Zn5S2Se2Te (I-4m2) | SevenNet-l3i5+D3(BJ) (machine-learned potential) (remark: without LO-TO splitting) | top zone-centre optical mode 296 1/cm
CoAg (P-6m2) | PET-OMat-S (machine-learned potential) (remark: without LO-TO splitting) | top zone-centre optical mode 213 1/cm
Sn2ZnO3 (P21/m) | PBE+D3(BJ) (remark: without LO-TO splitting) | top zone-centre optical mode 536 1/cm
Al4AsSb3 (Cm) | DFT (PBEsol) (remark: without LO-TO splitting) | top zone-centre optical mode 344 1/cm
YCuCoP2 (I-4m2) | MACE-MPA-0 (machine-learned potential) (remark: without LO-TO splitting) | top zone-centre optical mode 287 1/cm
CoNi2 (C2/m) | MEAM (force field) (remark: without LO-TO splitting) | top zone-centre optical mode 305 1/cm
CrFeTe2 (Imm2) | PET-OMat-S (machine-learned potential) (remark: without LO-TO splitting) | top zone-centre optical mode 210 1/cm
Li4NF (I41/a) | PET-MAD-S 1.6 (machine-learned potential) (remark: without LO-TO splitting) | top zone-centre optical mode 665 1/cm
AuCuIn8 (C222) | PET-MAD-S 1.6 (machine-learned potential) (remark: without LO-TO splitting) | top zone-centre optical mode 164 1/cm
ZnSnO3 (zinc metastannate) (C2/m) | DFT (PBE) (remark: without LO-TO splitting) | top zone-centre optical mode 641 1/cm
In2Ga2AlP5 (Cm) | DFT (PBEsol) (remark: without LO-TO splitting) | top zone-centre optical mode 425 1/cm
ZrGeO4 (Cmmm) | rigid-ion Morse (force field) (remark: without LO-TO splitting) | top zone-centre optical mode 956 1/cm [expt.: ZrGeO4 (I41/a): highest zone-centre phonon = 802 cm⁻¹ (powder, Raman spectroscopy)]
GeSi3C3Sn (P3m1) | PET-OMat-S (machine-learned potential) (remark: without LO-TO splitting) | top zone-centre optical mode 794 1/cm
ScInAlN3 (P3m1) | DFT (PBE) (remark: without LO-TO splitting) | top zone-centre optical mode 647 1/cm
Hg2SSe (P3m1) | DFT (PBEsol) (remark: without LO-TO splitting) | top zone-centre optical mode 243 1/cm
Pb6SSe2Te3 (C2/m) | PET-OMat-S (machine-learned potential) (remark: without LO-TO splitting) | top zone-centre optical mode 140 1/cm
MoSiC2 (R3m) | MACE-MPA-0 (machine-learned potential) (remark: without LO-TO splitting) | top zone-centre optical mode 660 1/cm
ScAlO3 (scandium aluminate) (R3c) | SevenNet-l3i5 (machine-learned potential) (remark: without LO-TO splitting) | top zone-centre optical mode 683 1/cm
TiHf2NbC4 (C2/m) | DFT (PBEsol) (remark: without LO-TO splitting) | top zone-centre optical mode 716 1/cm
Ga2Al3AsSb4 (Imm2) | PET-OMAD-S (machine-learned potential) (remark: without LO-TO splitting) | top zone-centre optical mode 337 1/cm
Cd2Hg3Se2Te3 (Imm2) | Stillinger-Weber (force field) (remark: without LO-TO splitting) | top zone-centre optical mode 230 1/cm
HfTiSi4 (F222) | PET-OMat-S (machine-learned potential) (remark: without LO-TO splitting) | top zone-centre optical mode 384 1/cm
CaCoNiAs2 (I-4m2) | PET-OMat-S (machine-learned potential) (remark: without LO-TO splitting) | top zone-centre optical mode 246 1/cm
Hf4PtCd (C2/m) | PET-MAD-S 1.6 (machine-learned potential) (remark: without LO-TO splitting) | top zone-centre optical mode 166 1/cm